Simulation summary

Li2TlAsI6 (R-3), +2% uniaxial strain along [0001], other dimensions held
functional: DD-r2SCANH
calculated minimum direct band gap: 3.150 eV

Cs2SnHgBr6 (R-3), +1.2% biaxial strain in the (0001) plane
functional: vdW-DF
calculated minimum direct band gap: 1.469 eV

PtN2 (platinum pernitride) (Pa-3), +0.8% biaxial strain in the (001) plane
functional: DFT-LDA
calculated minimum direct band gap: 1.510 eV

LiScSn2O6 (R3), -1.2% uniaxial strain along [0001]
functional: r2SCAN+rVV10
calculated minimum direct band gap: 3.613 eV

Mg3PBr3 (Pm-3m)
functional: DSH
calculated minimum direct band gap: 3.026 eV

Pb5SSeTe3 (R3m)
functional: DFT (PBEsol)
calculated minimum direct band gap: 0.870 eV

MgHgSe2 (P21/m)
functional: HSE06 hybrid DFT
calculated minimum direct band gap: 1.305 eV

α-boron suboxide, at 2 GPa
functional: optPBE-vdW
calculated minimum direct band gap: 2.042 eV

Ga2B4As3Sb3 (P3m1), +2% biaxial strain in the (0001) plane, other dimensions held
functional: M08-SO
calculated minimum direct band gap: 2.885 eV

CdSnS2 (C2/m)
functional: HSE06 hybrid DFT
calculated minimum direct band gap: 1.144 eV

Cu4Cd2SiGeS8 (Pm)
functional: HSE06 hybrid DFT
calculated minimum direct band gap: 1.995 eV

AgGa2SbSe2 (I-4m2), on the lattice of AgGa2AsSe2
functional: HSE06 hybrid DFT
calculated minimum direct band gap: 0.464 eV

ZnSnF6 (zinc hexafluorostannate) (R-3)
functional: AM05
remark: doubtful: it relaxed to a cell whose proportions differ from the given one's by over 8%
calculated minimum direct band gap: 3.724 eV

Ga5PAs3Sb (Imm2)
functional: r2SCAN meta-GGA
calculated minimum direct band gap: 0.731 eV

Al5C3N (P63mc)
functional: GW (G0W0 from PBEsol)
calculated minimum direct band gap: 2.465 eV

InAl3Sb2As2 (R3m)
functional: r2SCAN meta-GGA
calculated minimum direct band gap: 0.655 eV

In3AlAs2Sb2 (Pmm2), +2% uniaxial strain along [010]
functional: HSE06 hybrid DFT
calculated minimum direct band gap: 0.297 eV

Al2PSb (P3m1), at 4 GPa
functional: PBE0
calculated minimum direct band gap: 1.684 eV

In2GaAlP3As (Cm), on the lattice of In2GaAlP3Sb
functional: HSE06 hybrid DFT
calculated minimum direct band gap: 1.381 eV

NaMg2AlS4 (I-42m), -1.2% biaxial strain in the (100) plane
functional: r2SCAN meta-GGA
calculated minimum direct band gap: 4.151 eV

ScGaAl2N4 (Pm), at 16 GPa
functional: HSE06 hybrid DFT
calculated minimum direct band gap: 4.770 eV

CsClF6 (R-3), -0.8% biaxial strain in the (0001) plane
functional: r2SCAN meta-GGA
calculated minimum direct band gap: 3.696 eV

NbS2IBr (P-1)
functional: HSE06+D3
calculated minimum direct band gap: 2.399 eV

SiHF3 (trifluorosilane) (Cmc21), at 1.5 GPa
functional: DD-r2SCANH
calculated minimum direct band gap: 13.94 eV

BeZn3Se2Te2 (Pmm2)
functional: LDA+U
calculated minimum direct band gap: 1.436 eV

SnGeSe4 (C2), -3% uniaxial strain along [100]
functional: HSE06 hybrid DFT
calculated minimum direct band gap: 2.424 eV
E(ε) − E(0): 1.212 meV/atom
applied uniaxial stress (σ > 0 for tension): -0.419 GPa

Zn2GeO4 (zinc germanate) (I-42d)
functional: Hartree-Fock
calculated minimum direct band gap: 12.84 eV
experiment: Zn2GeO4 (R-3): band gap 4.68 eV

BaSnF6 (barium hexafluorostannate) (Fm-3m), +1.6% biaxial strain in the (001) plane
functional: HSE06 hybrid DFT
calculated minimum direct band gap: 8.015 eV
E(ε) − E(0): 3.950 meV/atom
average in-plane stress (tensile positive): 1.573 GPa

ZnCd2Se3 (P3m1)
functional: RS-DDH
calculated minimum direct band gap: 1.646 eV
experiment: ZnCd2Se3 (alloy, P63mc): band gap 1.99 eV (295 K, photoluminescence)

ScNaSe2 (R3m), on the lattice of ScAgSe2
functional: LDA+SOC
calculated minimum direct band gap: 1.802 eV

Al2AsP (R3m)
functional: mBJ
calculated minimum direct band gap: 2.899 eV

CdTl2SiSe4 (I-42m), on the lattice of MgTl2SiSe4
functional: r2SCAN meta-GGA
calculated minimum direct band gap: 1.099 eV